Calculated properties

Crystal  Space group  System  Method  Remark  Result  experimental value
CoAl3O6  R32, #155  -  DFT-r2SCAN  -  volume per atom 8.5 Å³ per atom  -
Fe8S7Cl  P4mm, #99  -  DFT-r2SCAN  -  volume per atom 19.4 Å³ per atom  -
Fe4Al5  I4/mmm, #139  -  DFT-r2SCAN  -  D_calc 5.07 g/cm³; formation energy with respect to competing phases 77 meV/atom; atomization energy per atom 4.24 eV atom⁻¹; DOS at the Fermi level 0.48 per eV per atom  -
Pt2TiSiS6  Cmcm, #63  -  r2SCAN+rVV10  -  formation enthalpy -0.75 eV atom⁻¹  -
NiZrN2  R-3m, #166  -  DFT-r2SCAN  -  D_calc 5.36 g/cm³; atomization energy per atom 5.72 eV atom⁻¹  -
YAu3S3  P63/mmc, #194  -  r2SCAN+rVV10  -  formation enthalpy -0.68 eV atom⁻¹  -
LaNb2O6 (101) surface  Pnma, #62  -  DFT-r2SCAN  -  electron work function 1.57 eV  -
Zr4Mn  I4/m  -  DFT-r2SCAN  -  formation enthalpy 0.07 eV atom⁻¹  -
Mn5N  P-6m2, #187  -  DFT-PBEsol  -  total magnetic moment per atom 0.00 Bohr magnetons per atom  Mn4N0.8 (alloy, Pm-3m): saturation moment per atom 0.09375 μB (77 K, Faraday balance)
CsVF3  P63/mmc  -  DFT-HSE06  -  computed smallest direct gap 3.67 eV; D_calc 4.19 g/cm³  -
SrCoMnN2  C2/m, #12  -  DFT-r2SCAN  -  formation enthalpy -0.43 eV atom⁻¹  -
SrSiO3 (strontium metasilicate)  Pm-3m, #221  -  DFT-r2SCAN  -  bulk modulus B0 229 GPa  bulk modulus 211 GPa (diamond-anvil cell P-V data)
Sm2Cr2Co15  R-3m  -  DFT-r2SCAN  -  formation enthalpy 0.03 eV atom⁻¹  -
Mg3MoN4  P-1, #2  -  DFT-PBEsol  -  total magnetic moment per atom 0.00 Bohr magnetons per atom  -
GaF (gallium monofluoride)  P4/nmm, #129  spin-paired calculation  DFT-HSE06  -  computed bandgap energy 1.37 eV  -
FeRh7Be4Al4  P-43m, #215  -  DFT-r2SCAN  the magnetic order is undecided  largest atomic magnetic moment 2.79 μB; magnetic polarization J 0.17 T; absolute value of the spin polarization at EF 61 %; ferromagnetic stabilization energy relative to the lowest competing magnetic order 3 meV per magnetic atom  -